| formula | space group | functional | bulk elastic modulus [GPa] | measured |
|---|---|---|---|---|
| MgInAs | P2₁/m | r2SCAN | 39 | - |
| GaAlO2 | Pna21 | r2SCAN | 55 | - |
| Cu₂HfI₆ | P2₁/c | r2SCAN+D4 | 12 | - |
| Hf₂Zr₅B₄N₄ | R-3m | PBEsol | 241 | - |
| ZnTa₄S₈ | P6₃/mmc | r2SCAN | 79 | - |
| La₂₃GdCu₇MnO₄₈ | Cm | r2SCAN+U | 128 | - |
| ordered ScHf₀.₅Ti₀.₅Ir₂ | Immm | r2SCAN | 205 | - |
| Sr(NO₃)₂ | Pa-3 | PBEsol | 35 | bulk modulus = 33.7 GPa (at 293 K) |
| MgIn14TcO24 | P1 | r2SCAN | 168 | - |
| NbNi₆As | Pm-3m | r2SCAN | 209 | - |
| KNb12C6O6 | P-31m | r2SCAN | 104 | - |
| EuSn(BO₃)₂ | R-3 | r2SCAN | 122 | - |
| HfPd3 | I4/mmm | r2SCAN | 190 | - |
| CuPt₇Sn₈Te₈ | P1 | r2SCAN+rVV10 | 103 | - |
| YPt₅As | P4/mmm | r2SCAN | 192 | - |
| Cs₂Mg₄SiF₁₄ | C2/m | r2SCAN | 49 | - |
| CaSiS₃ | C2/c | r2SCAN+rVV10 | 49 | - |
| TiWC2 | R3m | r2SCAN | 326 | - |
| Ni₂CuGa | I4/mmm | r2SCAN | 190 | - |
| Zr2Nb2C3As | P63/mmc | PBEsol | 231 | - |
| LiMg15Al2Te18 | P-1 | r2SCAN | 32 | - |
| Ag₃S | P-31m | r2SCAN+rVV10 | 82 | - |
| Hf₂PbB₃ | P-6m2 | r2SCAN | 104 | - |
| Ti₄Ru₃Pt | Pmmm | r2SCAN | 222 | - |